First-principles data

1. Ca2BiI (R-3m, rhombohedral): DFT-r2SCAN cell volume per atom 36.0 Å3/atom
2. LaPt (Cmcm, orthorhombic): DFT-r2SCAN cell volume per atom 25.3 Å3/atom
3. BaZnBr4 (P212121, orthorhombic): r2SCAN+rVV10 cell volume per atom 33.3 Å3/atom
4. NiGa (P213, cubic): DFT-r2SCAN cell volume per atom 12.2 Å3/atom; vs observed: NiGa (Pm-3m): volume = 12.09 Å³/atom (diffraction)
5. PtAl12 (Cmmm): DFT-r2SCAN cell volume per atom 16.4 Å3/atom
6. Zn3(BO3)2 (Pnnm, orthorhombic): DFT-r2SCAN cell volume per atom 9.5 Å3/atom; vs observed: Zn3(BO3)2 (Cc): volume = 11.16 Å³/atom (diffraction)
7. Li2Ac3Rh7 (R3m, rhombohedral): DFT-r2SCAN cell volume per atom 18.8 Å3/atom
8. K4Tl16U5O25 (Cm, monoclinic): DFT-PBEsol cell volume per atom 19.2 Å3/atom